Calculations on ordered W₀.₇₅Mo₀.₂₅Ta₂ (Immm, #71) (at 8 GPa) with PET-OMAD-S (machine-learned potential) yield an average volume per atom of 16 Å³ per atom.

Calculations on LaTaTe₄ (Cmc2₁, #36) with MACE-MPA-0 (machine-learned potential) yield an average volume per atom of 32 Å³ per atom.

Calculations on Hf3Ti2In (Cmmm) (at 3 GPa) with MS-PBEl yield an average volume per atom of 20 Å³ per atom.

With HSEsol, we obtain for Gd₃AlC (Pm-3m, #221) (-1.2% biaxial strain in the (001) plane) an average volume per atom of 23 Å³ per atom.

Calculations on Mg4Pd3In (P4/mmm) with DFT-HSE06 yield an average volume per atom of 17 Å³ per atom.

Calculations on BaSrZnP₂ (Cmc2₁, #36) with DFT-HSE06 yield an average volume per atom of 27 Å³ per atom.

With DFT-PBEsol, we obtain for Y2Pt3AuAl2 (P3m1) an average volume per atom of 19 Å³ per atom.

With GFN1-xTB (tight binding), we obtain for Si₃C (P3m1, #156) (at 15 GPa) an average volume per atom of 15 Å³ per atom.

With DFT-HSE06, we obtain for TaNb3BiN3 (Cm) an average volume per atom of 15 Å³ per atom.

With DFT (LDA), we obtain for ordered In₀.₂₅Al₀.₇₅Sb (Pmm2, #25) (+1.6% uniaxial strain along [100]) an average volume per atom of 30 Å³ per atom.

With GFN1-xTB (tight binding), we obtain for ZrMoS₄ (Pmmn, #59) (+3.6% uniaxial strain along [100]) (remark: doubtful: it relaxed to a cell whose proportions differ from the given one's by over 8%) an average volume per atom of 20 Å³ per atom.

Calculations on ZrVO4 (Pc) with DFT-PBEsol yield an average volume per atom of 11 Å³ per atom.

Calculations on tantalum diboride (R-3m, #166) with r2SCAN-L yield an average volume per atom of 10 Å³ per atom. Experiment gives TaB2 (P6/mmm) a volume of 8.90 Å³/atom (diffraction).

With DFT (LDA), we obtain for SnGeO3 (R-3) an average volume per atom of 14 Å³ per atom.

With LAK, we obtain for ordered Ga₀.₂₅Al₀.₇₅As₀.₅P₀.₂₅Sb₀.₂₅ (Pm, #6) an average volume per atom of 25 Å³ per atom.

With DFT (LDA), we obtain for 3R-LaCuO₂ an average volume per atom of 18 Å³ per atom. In experiments on it, the volume is 18.10 Å³/atom (diffraction).